Computed values

formula	space group	theory	volume [Å³ per atom]	experiment
Ti2V2SiGe3	Fmm2	DFT-PBE	15	-
Ti5HfN6	C2/m	MACE-MPA-0 (machine-learned potential)	10	-
Al2Zn	P-3m1	DFT-PBEsol	16	-
GeSi5	Imm2	MACE-MPA-0 (machine-learned potential)	21	-
Sc4FeCo3Rh4	P2/m	PET-OMat-S (machine-learned potential)	15	-
zinc blende InAs	-	DFT-PBE	30	volume = 27.79 Å³/atom (diffraction)
ordered GaTe0.25Se0.75	P2/m	r²SCAN+D3(BJ)	26	-
Mg4As2BrCl	P2/m	DFT-PBE	23	-